1. cubic cadmium thiogallate (CdGa2S4) [Fd-3m, No. 227], uniaxial strain ∥ [001]: -1.2%: GGA-PBEsol volume 19.9 Å³ per atom [lab value: unstrained CdGa2S4 (I-4): volume = 22.37 Å³/atom (diffraction)]
2. orthorhombic RuGe2 [Cmce, No. 64]: BLYP volume 17.7 Å³ per atom
3. SiGeO4 [P21212]: GGA-PBE volume 8.7 Å³ per atom
4. Ti3C2Al MAX phase: PET-OMat-S (machine-learned potential) volume 12.8 Å³ per atom
5. monoclinic AlB7N8 [Cm, No. 8], at 2 GPa: PET-OMat-S+D3(BJ) (machine-learned potential) volume 8.5 Å³ per atom
6. tetragonal Sr2CrCoO6 [P4/mmm, No. 123]: SevenNet-0 (machine-learned potential) volume 11.8 Å³ per atom
7. BaSrTi2O6 [P4/mmm], -1.5% biaxial strain in the (110) plane: MACE-MPA-0+D3(BJ) (machine-learned potential) volume 12.2 Å³ per atom
8. rhombohedral Cd4SSeTe2 [R3m, No. 160]: GGA-PBE volume 32.0 Å³ per atom
9. cubic tellurium (Te) [Pm-3m, No. 221], uniaxial strain ∥ [110]: -3%: r2SCAN meta-GGA volume 32.2 Å³ per atom [lab value: unstrained Te (P3121): volume = 34.00 Å³/atom (diffraction)]
10. CdZnAsF [P-6m2], at 6 GPa: CHGNet 0.3.0 (machine-learned potential) volume 20.3 Å³ per atom
11. cubic BeBi3PS4 [P-43m, No. 215]: DFT-LDA volume 23.4 Å³ per atom
12. orthorhombic nickel germanide: vdW-DF-C09 volume 13.4 Å³ per atom [lab value: volume = 13.40 Å³/atom (diffraction)]
13. monoclinic Pb2HgZnS4 [Cm, No. 8]: GGA-PBEsol volume 25.1 Å³ per atom
14. tetragonal ordered Sn0.5Ge0.5Te [P4mm, No. 99]: rev-vdW-DF2 volume 29.8 Å³ per atom
15. tetragonal SrAl2PbO6 [P4/mmm, No. 123]: PW91 volume 11.2 Å³ per atom
16. HfVO4 [Pmc21]: PET-OMat-S (machine-learned potential) volume 18.6 Å³ per atom
17. rhombohedral ordered Cd0.2Zn0.8S [R3m, No. 160]: GGA-PBEsol volume 20.3 Å³ per atom
18. orthorhombic Sn2AsBr [Amm2, No. 38], at 1.5 GPa: rVV10 volume 28.0 Å³ per atom
19. rhombohedral Pb5Sb [R32, No. 155]: SevenNet-l3i5 (machine-learned potential) volume 31.3 Å³ per atom
20. Ni2NBr [P3m1]: GGA-PBE volume 14.6 Å³ per atom
21. monoclinic FeCoB2 [P21/m, No. 11], +0.8% (001) biaxial strain: GGA-PBE volume 7.9 Å³ per atom
22. monoclinic Hf3Nb2Cr3N8 [Pm, No. 6], +3% (100) biaxial strain: CHGNet 0.3.0 (machine-learned potential) volume 10.6 Å³ per atom
23. GeSi7 [Pmm2], at 2 GPa: PET-OMat-S (machine-learned potential) volume 20.3 Å³ per atom
24. ScRh6C2S2 [Pm], +2% biaxial strain in the (100) plane: PET-OMat-S (machine-learned potential) volume 14.0 Å³ per atom